First-principles data

an optimally tuned hybrid (PBE-based) gives triclinic dimagnesium diborate a min. direct gap minus Eg (optimally tuned hybrid DFT) of 0.10 eV, an optimally tuned αSR of 37.9 % and a Wannier spread Ω of the orbital used for tuning of 0.88 Å².

r²SCAN predicts that Rb2W2O7 (rubidium ditungstate) [P21/c, No. 14] has a shear elastic modulus of 33 GPa and a modulus of elasticity of 82 GPa.

r²SCAN gives Ni5O4(AsO4)2 [C2/m] a shear elastic modulus of 63 GPa and a modulus of elasticity of 161 GPa.

r2SCAN+rVV10 predicts that Cu2HgSiTeS3 [Cm, No. 8] has an average volume per atom of 21.0 Å³/atom.

r²SCAN predicts that the titanium nitride Ti4N5 [C2/m, No. 12] has a shear elastic modulus of 155 GPa and a modulus of elasticity of 385 GPa.

r2SCANh gives the strontium gallium oxide Sr2Ga2O5 [Pbca, No. 61] (remark: without LO-TO splitting) a top zone-centre optical mode of 769 1/cm.

Boltzmann equation in r2SCAN+rVV10 gives GdSbTe3 [R3m, No. 160] a wave-like tunneling fraction of the lattice thermal conductivity at 300 K from the Boltzmann transport equation with r2SCAN of 3.10 % and an average frequency-normalised phonon linewidth at 300 K (Boltzmann transport, r2SCAN) of 1.63 %.

r2SCAN+D4 gives IrAs2 (iridium diarsenide) [P-1, No. 2] a heat of formation of -0.13 eV per atom.

r²SCAN gives the Ba-Al compound Ba2Al [C2/m, No. 12] a calculated VBM–CBM gap of 0.00 eV.

G₀W₀@r2SCAN, with spin-orbit coupling where it matters, averaged at 300 K, over all directions gives La3AlO6 [R-3] a ⟨mh*⟩ (G₀W₀) of 6.20 m₀.

r²SCAN gives the zirconium tin antimonide Zr3Sn4Sb2 [C2, No. 5] a heat of formation of -0.49 eV per atom.

r²SCAN gives a (100) slab of strontium manganese ruthenium oxide Sr2MnRuO6 [I4/m, No. 87] a surface energy per unit area of 1.26 J m⁻².

r2SCAN+rVV10 gives the (100) surface of CdZnSi2As4 [I-4] a surface energy per unit area of 0.91 J m⁻².

r2SCAN, harmonic predicts that Cu2Al2TeSe3 [C2, No. 5] has a 1D u_rms(Cu) at 298 K (r2SCAN) of 0.1312 Å.

DD-RSH-CAM with spin-orbit coupling gives Hf3O3N2 [Cmcm] a calculated DD-RSH-CAM direct–fundamental gap difference Eg,dir − Eg of 0.17 eV.

HSE06 predicts that the europium iridium indium germanide EuIr4In2Ge4 [I-42m, No. 121] has a calculated VBM–CBM gap of 0.34 eV. As measured, it has a band gap of 0.26 eV (optical).

r²SCAN gives the radium yttrium fluoride RaY2F8 [C2/m, No. 12] a calculated density of 5.80 g/cm³, an energy relative to the most stable decomposition products of -19 meV per atom and a cohesive energy per atom of 5.91 eV per atom.

r²SCAN predicts that the tantalum silicide Ta3Si4 [I4/mmm, No. 139] has an average volume per atom of 15.1 Å³/atom.

r2SCAN, from the Fermi surface gives C49 hafnium digermanide an average plasma frequency of 3.82 eV.

the Bethe-Salpeter equation for an X-ray absorption spectrum (on r2SCAN's bands) predicts that brownmillerite Sr2In2O5 (remark: at one of O's 3 sites) has a Bethe–Salpeter O 1s photoabsorption cross section at the lowest-energy peak of 1.54 Mb.

Meep, on r2SCAN gives the hafnium aluminum carbide Hf3Al4C6 [R-3m, No. 166] a wire-grid extinction ratio (ER) at λ = 365 nm of 16.7 dB and a WGP transmission T (λ = 365 nm) of 71 %.

r2SCAN+rVV10 gives a (111) slab of Sc-Ag-Tl compound Sc2AgTl [Fm-3m, No. 225] a vacuum work function of 3.42 eV.

r2SCAN+U predicts that RbYMnWO6 [P21, No. 4] has a bulk modulus B of 70 GPa.

r2SCAN+rVV10 gives NaBaTeF [P4/nmm, No. 129] an average volume per atom of 27.1 Å³/atom.

HSE06 predicts that MgBe2Te3 [Cc] has a BTE-calculated a-axis lattice thermal conductivity κL at T = 300 K at the HSE06 level of 16.72 W/m·K, a lattice thermal conductivity κb at 300 K from HSE06 BTE calculations of 15.42 W/m·K, a HSE06 κph(300 K) along the crystallographic c axis from the Peierls–Boltzmann equation of 16.40 W/m·K, a phonon mean free path at which the normalized cumulative κL reaches 0.5 (BTE with HSE06, T = 300 K) of 131.5 nm, a mean phonon thermal conductivity κph at 300 K for isotopically pure material (Boltzmann transport, HSE06) of 18.68 W/m·K and a four-phonon scattering fraction for heat-carrying phonons at 300 K (BTE, HSE06) of 10.2 %.

Boltzmann equation in the hybrid HSE06 predicts that calcium monoaluminate-II (temperature: 300) has an average phonon linewidth-to-frequency ratio at 300 K from the Boltzmann transport equation with HSE06 of 2.80 % and a coherence fraction κC/κL at 300 K (HSE06, BTE) of 43.69 %.

DD-r2SCANH with spin-orbit coupling gives Ba3TiO5 [I4/mcm] a calculated VBM–CBM gap of 5.18 eV.

r2SCAN+U gives Na5Fe3Sb2O10 [P1, No. 1] a lowest zone-center optical phonon frequency of 88 1/cm.

r2SCAN, for the best-conducting or the mean polarisation gives Pd2Te [Pnma] (remark: above a zero of ε1 at 2.68 eV that is too damped to count) a lowest plasmon energy (best-conducting or mean polarization) of 15.33 eV.

a model fitted to full electron-phonon transport (PBEsol, on bands fitted to HSE06's, with spin-orbit coupling) gives Ca2GeSe2S2 [Ama2, No. 40] a maximum p-type power factor (direction-averaged, from a model fitted to full matrix elements) of 2.2 μW/(cm K²) and an n-type PF_max (averaged over directions, model fitted to full electron-phonon matrix elements) of 2.5 μW/(cm K²).

r²SCAN gives the (30-31) surface of Sc3CuAl3Si2 [P-62m] a surface energy per unit area of 1.56 J m⁻².

B3LYP gives paraelectric lithium metatantalate an ε∞ of 4.59, a lowest zone-center optical phonon frequency of -151 1/cm and a highest zone-centre vibrational frequency including the LO shift of 908 1/cm. In the lab, LiTaO3 (R3c) shows an electronic permittivity of 4.527 (single crystal, along c, 300 K, polarized infrared reflectivity).